{"compound": "PtMnSeS3", "space_group": "Cm", "method": "rev-vdW-DF2", "density [g/cm³]": 6.383, "mean distance to the nearest neighbour [Å]": 2.366, "lattice constant a [Å]": 11.98, "lattice constant b [Å]": 3.512, "lattice constant c [Å]": 6.078, "β of the conventional cell [°]": 120.1}
{"compound": "RbSmO2", "space_group": "R-3m", "system": "-0.75% uniaxial strain along [0001]", "method": "DFT-HSE06", "net magnetic moment [μB/atom]": 1.25}
{"compound": "ZnCu2SiS4", "space_group": "Ama2", "method": "MACE-MPA-0 (machine-learned potential)", "formation energy [eV/atom]": -0.55}
{"compound": "InSb", "space_group": "Pmna", "system": "-3% uniaxial strain along [001]", "method": "DFT-r2SCAN", "volume [Å³/atom]": 27.8, "lab value": "unstrained InSb (F-43m): volume 34.12 Å³/atom (diffraction)"}
{"compound": "Sn2Pt3NiLa4", "space_group": "Cm", "method": "v2-sregTM", "density of states within about 0.2 eV of the Fermi level [states/eV per atom]": 0.698}
{"compound": "MnAg2", "space_group": "C2/m", "system": "+0.5% biaxial strain in the (010) plane", "method": "DFT-PBEsol", "volume [Å³/atom]": 15.9}
{"compound": "ordered Cd0.6Zn0.4Se0.6Te0.4", "space_group": "R3m", "system": "at 1 GPa", "method": "DFT-r2SCAN", "density of states within about 0.2 eV of the Fermi level [states/eV per atom]": 0.215}
{"compound": "InB2NSb2", "space_group": "P3m1", "system": "on the lattice of GaB2NSb2", "method": "DFT-PBEsol", "bulk modulus [GPa]": 143}
{"compound": "Ta3W2Nb3", "space_group": "Imm2", "system": "at 8 GPa", "method": "DFT-r2SCAN", "longest distance from Ta to its first shell of neighbours [Å]": 3.291, "change in volume [%]": -3.404}
{"compound": "Ta4HfC3N", "space_group": "Cm", "method": "DFT-r2SCAN", "density of states within about 0.2 eV of the Fermi level [states/eV per atom]": 0.412}
{"compound": "Ga4In3P6As", "space_group": "R3m", "system": "+1% biaxial strain in the (0001) plane", "method": "DFT-HSE06", "calculated smallest direct gap [eV]": 1.463, "energy relative to the unstrained cell [meV/atom]": 2.467, "mean in-plane stress, positive in tension [GPa]": 1.646}
{"compound": "CoIr2W", "space_group": "Amm2", "method": "DFT-r2SCAN", "density [g/cm³]": 19.00, "mean distance to the nearest neighbour [Å]": 2.636, "lattice constant a [Å]": 4.312, "lattice constant b [Å]": 5.432, "lattice constant c [Å]": 9.361, "mean distance from the W site to its 12 nearest neighbours [Å]": 2.688}